CsRh₄Pd₄Zn₂As₄ [P4/mmm, tetragonal] / r2SCAN+rVV10 / bulk modulus 91 GPa
ordered NiAs₀.₅P₀.₅ [P2₁/c, monoclinic] / DFT-r2SCAN / bulk modulus 147 GPa
Cu₃Ga₄Se₈ (copper gallium selenide) [P1, triclinic] / r2SCAN+rVV10 / bulk modulus 57 GPa
Zr-W-Re compound Zr₄W₃Re₅ [Pm, monoclinic] / DFT-r2SCAN / bulk modulus 251 GPa
beryllium silicate [R-3, rhombohedral] / DFT-r2SCAN / bulk modulus 191 GPa; vs experiment: bulk modulus 201 GPa (phenakite, single crystal, isothermal, single-crystal XRD compression)
Bi₆RuO₁₂ (bismuth ruthenium oxide) [P-1, triclinic] / DFT-r2SCAN / bulk modulus 81 GPa
Sr₅Sc₂Nb₃Te₅ (strontium scandium niobium telluride) [I4/mmm, tetragonal] / DFT-PBEsol / bulk modulus 44 GPa
FeCrO3 [R3c] / r2SCAN+U / bulk modulus 224 GPa
Co-Ni-Cu compound Co₃Ni₂Cu [P4/mmm, tetragonal] / DFT-r2SCAN / bulk modulus 207 GPa
Ta5Nb7 [Cmmm] / DFT-r2SCAN / bulk modulus 187 GPa
NiCu₂₆Ge₃ (nickel copper germanide) [Pm, monoclinic] / DFT-PBEsol / bulk modulus 160 GPa
CsGdZnSe₃ (cesium gadolinium zinc selenide) [Cmcm, orthorhombic] / r2SCAN+rVV10 / bulk modulus 28 GPa
CsPa₃O₂N₄ [P2₁/m, monoclinic] / r2SCAN+rVV10 / bulk modulus 133 GPa
Li₂Mo₃Se₄ (lithium molybdenum selenide) [P1, triclinic] / DFT-r2SCAN / bulk modulus 61 GPa
CsTa₈Si₈N₂₀ [P-6m2, hexagonal] / DFT-r2SCAN / bulk modulus 106 GPa
stibioclaudetite (SbAsO₃) / r2SCAN+rVV10 / bulk modulus 24 GPa
Ca₁₅OsO₁₆ (calcium osmium oxide) [P4/mmm, tetragonal] / DFT-r2SCAN / bulk modulus 124 GPa
LaIrSi3 [I4mm] / DFT-r2SCAN / bulk modulus 130 GPa
epsilon-Bi2O3 [Pccn] / r2SCAN+rVV10 / bulk modulus 36 GPa; vs experiment: Bi2O3 (alpha, monoclinic, P21/c): bulk modulus 85.4 GPa (powder, 300 K, high-pressure synchrotron XRD)
Mn(NO3)2 [Pa-3] / r2SCAN+rVV10 / bulk modulus 36 GPa
Co-Al compound Co₂₈Al [I-43m, cubic] / DFT-r2SCAN / bulk modulus 216 GPa
CaMgTe2 [I-42d] / r2SCAN+rVV10 / bulk modulus 30 GPa
CaBe₂As₂ (calcium beryllium arsenide) [P-3m1, trigonal] / r2SCAN+rVV10 / bulk modulus 77 GPa
AgInOF2 [Pnma] / r2SCAN+rVV10 / bulk modulus 108 GPa
titanium monotelluride [P-6m2, hexagonal] / DFT-PBEsol / bulk modulus 101 GPa
KSc₂O₂N [P-3m1, trigonal] / r2SCAN+rVV10 / bulk modulus 137 GPa
Cs₂Au₂SnS₄ (cesium gold tin sulfide) [Fddd, orthorhombic] / r2SCAN+rVV10 / bulk modulus 20 GPa
Lu₃TiO₆ (lutetium titanium oxide) [R-3, rhombohedral] / r2SCAN+U / bulk modulus 170 GPa
Sc₂V₃C₄ (scandium vanadium carbide) [I4/m, tetragonal] / DFT-r2SCAN / bulk modulus 194 GPa
Rh-Au-Al compound RhAuAl₂ [Cmme, orthorhombic] / DFT-r2SCAN / bulk modulus 175 GPa
SnV₂Br₆ (tin vanadium bromide) [P-31c, trigonal] / r2SCAN+rVV10 / bulk modulus 20 GPa
PbSbTeSeI [R-3m, rhombohedral] / r2SCAN+rVV10 / bulk modulus 26 GPa